Computed values

DD-PBE0 gives ordered Sr₀.₅Ca₀.₅F₂ (P4/mmm) (periodic 1/1 multilayer) a theoretical band gap of 12.19 eV.
LDA predicts that the Fe-Ir-Cu compound Fe₃Ir₄Cu (P4/mmm) (remark: not the ground state) has a magnetic moment per atom of 0.67 μ_B/atom.
r2SCAN gives SrSb2 (P21/m) an average DOS within approximately ±0.4 eV of the Fermi level of 0.232 states/eV per atom.
rVV10 gives NbSeS (R3m) (periodic 4/4 multilayer) an elastic stiffness coefficient c33 of 54.05 GPa, an elastic stiffness coefficient c44 of 9.44 GPa and a ν (Hill average) of 0.288.
r2SCAN predicts that Zr₂CN (Pmmm) (periodic 3/3 multilayer) has a C–neighbour distance averaged over the 6 closest atoms of 2.321 Å.
r2SCAN predicts that RbAlP (C2/m) has a formation energy of -0.58 eV/atom.
HSE06 gives Mg2SeS (Pca21) (2 + 2 superlattice) (remark: doubtful) a harmonic average of the effective mass of holes over crystal directions of 0.721 mₑ.
LDA predicts that Fe4InGa (P-3m1) (1 + 1 superlattice) has a magnetic moment per atom of 1.42 μ_B/atom.
LAK predicts that the Mn-Ni-Al compound MnNiAl₂ (P4/mmm) (remark: doubtful) has a mean atomic volume of 13.3 Å3/atom.
HSE06 predicts that BeMgCdSSe2 (Pmn21) (2 + 2 superlattice) has a formation energy of -0.99 eV/atom.
r2SCAN+rVV10 predicts that an atomically thin sheet of Te₂Se (remark: doubtful) has an electron affinity of 4.91 eV.
r2SCAN predicts that the Ti-Nb-Mo compound TiNb₂Mo₃ (Cmmm) has a theoretical band gap of 0.00 eV.
PET-MAD-S 1.6 (machine-learned potential) predicts that the Nb-Cu-Ag compound Nb₁₀CuAg (Cmmm) (periodic 1/1 multilayer) has a mean atomic volume of 17.5 Å3/atom.
MACE-MPA-0 (machine-learned potential) predicts that La₂Ir₃NiP₄ (lanthanum iridium nickel phosphide) (P-4m2) has a mean atomic volume of 17.0 Å3/atom.
AM05 predicts that TaMoV2C2 (Pm) (remark: doubtful: it includes the strain energy of another functional's geometry) has a formation energy of -0.46 eV/atom.
PBEsol predicts that ordered AlSb₀.₅As₀.₅ (P-3m1) (periodic 2/2 multilayer) has a formation energy of -0.11 eV/atom.
r2SCAN gives the Mo-Mn-Co-Ga compound MoMnCoGa (F-43m) (remark: doubtful) a magnetic moment per atom of 0.85 μ_B/atom.
SCAN predicts that NiAs-type ScTe has an average DOS within approximately ±0.4 eV of the Fermi level of 0.745 states/eV per atom.
MS2 predicts that B2 RhGa (remark: doubtful: it includes the strain energy of another functional's geometry) has a formation energy of -0.76 eV/atom. Measurements on RhGa (Pm-3m) find a formation enthalpy of -146.4 kJ/mol, or -0.7587 eV/atom (powder, high-temperature direct synthesis calorimetry).
LDA gives rock-salt SnTe (Fm-3m) a mean atomic volume of 30.1 Å3/atom. Experiment gives it a volume of 31.45 Å³/atom (diffraction).
PBEsol predicts that CuSiAsTe (R3m) has an average DOS within approximately ±0.4 eV of the Fermi level of 0.303 states/eV per atom.
r2SCAN gives γ-TiAl an average DOS within approximately ±0.4 eV of the Fermi level of 0.813 states/eV per atom, a GH of 77.28 GPa, an E_VRH of 191.2 GPa, an elastic stiffness coefficient c11 of 211.5 GPa, an elastic stiffness coefficient c12 of 64.14 GPa and an elastic stiffness coefficient c13 of 88.92 GPa. Measurements on TiAl (γ, P4/mmm) find a shear modulus of 75.7 GPa (298 K) and a Young's modulus of 175 GPa.
PET-MAD-S 1.6 (machine-learned potential) gives the Ti-Ru-Al compound TiRu₃Al₂ (Cmmm) a mean atomic volume of 13.7 Å3/atom.
HSE06 gives the Ta-V compound Ta₂V (P4/mmm) a mean atomic volume of 16.5 Å3/atom.